First-principles data

Zr₂InN (R3m, no. 160) by r²SCAN -> heat of formation -1.23 eV/atom
PbTi₄O₉ (C2, no. 5) by SG4 (remark: doubtful) -> hole effective mass (harmonic mean over directions) 3.167 m0
Cs₂MgBr₂Cl₂ (I4/mmm, no. 139) by GGA-PBEsol -> hole effective mass (harmonic mean over directions) 1.758 m0
C₁₀H₈Br₂Cl₂N₂Pt (P1̄, no. 2), at 1 GPa by HSE06+D3(BJ) -> lowest zone-center optical phonon frequency (negative if imaginary) 43.17 cm-1
C₂₀Br₁₄N₄ (P1̄, no. 2), at 3 GPa by r2SCAN+D3(BJ) (remark: doubtful) -> hole effective mass (harmonic mean over directions) 1.745 m0
Ag₂Si₃ (P3̄m1, no. 164) by PET-OMAD-S (machine-learned potential) (remark: without LO-TO splitting) -> highest phonon wavenumber at q = 0 (without LO–TO splitting) 460 cm-1
rokühnite (H₄FeO₂Cl₂), +1.5% uniaxial strain along [001] by r²SCAN -> mean atomic volume 12.4 A^3/atom; vs expt.: unstrained H4FeO2Cl2 (C2/m): volume = 12.57 Å³/atom (diffraction)
Ru₂Sn₃Pb (Fmm2, no. 42) by HSE -> heat of formation -0.09 eV/atom
NpSbTe (P4/nmm) by HSE -> density of electronic states g(E) within roughly 0.2 eV on either side of the Fermi level 0.159 states/eV per atom, degree of spin polarisation around E_F 41.84 %, largest on-site spin moment 3.822 μB
C₁₈H₂₄N₂O₄ (P1̄, no. 2), at 2 GPa by HSE06+D3 -> calculated direct band gap 1.603 eV, hole effective mass (harmonic mean over directions) 1.356 m0
Sn₄Se₃Te, free-standing 2D crystal, +0.75% biaxial strain in its plane by r²SCAN -> hole effective mass (harmonic mean over directions) 0.248 m0, E(ε) − E(0) 0.697 meV per atom, mean in-plane 2D stress (positive = tensile) 0.330 N/m
GaSCl (P3m1, no. 156) by HSE06+D3 -> calculated direct band gap 3.888 eV, energy relative to the R3m phase 1.65 meV per atom
Pd₂PtGa₂ (C2, no. 5) by r²SCAN -> heat of formation -0.53 eV/atom
Y₂SeO₆ (I4̄2m, no. 121), -3% biaxial strain in the (110) plane, other dimensions held by HSE -> calculated electronic band gap 5.63 eV
molybdic oxide-II (P2₁/m, no. 11), -1.5% biaxial strain in the (001) plane, other dimensions held by rev-vdW-DF2 -> strong optical absorption onset E_onset at 10 μm⁻¹ 2.935 eV, R at 589 nm 24.28 %, n(589 nm) 2.943, k (589 nm) 0.000, n(193 nm) 1.750, k (193 nm) 1.062; vs expt.: unstrained MoO3 (Pnma): refractive index = 2.3
Rb₂MgMnF₆ (P4/mmm, no. 123), +1.5% biaxial strain in the (001) plane, other dimensions held by r²SCAN (remark: not the ground state) -> largest on-site spin moment 4.623 μB, E(ε) − E(0) 2.681 meV per atom, ⟨σ_∥⟩ (tension positive) 2.466 GPa
Ba₂Au₄Zn₃Ga (P4̄m2, no. 115) by mBEEF -> density of electronic states g(E) within roughly 0.2 eV on either side of the Fermi level 0.398 states/eV per atom
MoSn₂S₅Se (P3m1, no. 156) by rev-vdW-DF2 -> a-axis lattice constant 3.569 Å, unit-cell parameter c 17.62 Å, ρ_calc 4.890 g/cm3, ⟨d_NN⟩ 2.546 Å
BeO (P42/mnm), +0.5% biaxial strain in the (001) plane by GGA-PBEsol -> lowest zone-center optical phonon frequency (negative if imaginary) 183.9 cm-1, relative permittivity ε_r (electronic contribution, averaged over directions) 3.045, orientationally averaged refractive index in the long-wavelength limit 1.745, optical anisotropy Δn (n_e − n_o) -0.018; vs expt.: unstrained BeO (P63mc): electronic permittivity = 3 (optical dielectric constant); unstrained BeO (bromellite, P63mc): size of the birefringence = 0.015 (at 589 nm); unstrained BeO (hexagonal, P63mc): refractive index = 1.72 (at 589 nm)
ZrWMn₄ (F4̄3m, no. 216) by GGA-PBEsol -> calculated electronic band gap 0.00 eV
AuZn₂Sn (P4/mmm, no. 123), on the lattice of AuZn2Ag by HSE (remark: doubtful) -> mean magnitude of the group velocity on the Fermi surface 12.89 10⁵ m/s
CaMgPd₂Si₂ (P3̄m1, no. 164) by GGA-PBEsol -> lowest zone-center optical phonon frequency (negative if imaginary) 83.91 cm-1
Co₄Cu₃ (I4/mmm, no. 139) by GGA-PBEsol -> ρ_calc 9.370 g/cm3, ⟨d_NN⟩ 2.421 Å, a-axis lattice constant 2.497 Å, unit-cell parameter c 24.24 Å, average of the 12 shortest interatomic distances from the Cu site 2.512 Å
K2ScRuO6 (Fm-3m) by MACE-MPA-0 (machine-learned potential) -> heat of formation -1.89 eV/atom
La₄Sc₃InO₁₂ (P1̄, no. 2) by GGA-PBEsol -> heat of formation -3.39 eV/atom
TiNbC (R3m, no. 160), on the lattice of HfTiC by GGA-PBEsol -> calculated electronic band gap 0.00 eV
sulfur(VI) fluoride (Im3̄m, no. 229), at 6 GPa by rev-vdW-DF2 -> mean atomic volume 11.3 A^3/atom; vs expt.: SF6 (C2/m) at ambient pressure: volume = 12.64 Å³/atom (diffraction)
Cs₂BiSbO₄ (C2, no. 5) by evGW0@PBEsol -> calculated direct band gap 3.868 eV
NiAgCu₂Al₆ (P3m1, no. 156) by HSE03+SOC -> mean atomic volume 15.2 A^3/atom
PbSnSe₂ (P1̄, no. 2) by rev-vdW-DF2 -> mean atomic volume 27.8 A^3/atom
MgBe₃Se₄ (P4̄3m, no. 215), +3% biaxial strain in the (001) plane by GGA-PBEsol -> mean atomic volume 19.6 A^3/atom
MoRh₂Ga (I4/mmm, no. 139) by PBEsol+DMFT -> max. long-lived d moment (PM state) 0.459 μB, instantaneous d-shell moment (maximum over sites) 1.823 μB, quasiparticle mass enhancement 1/Z 1.304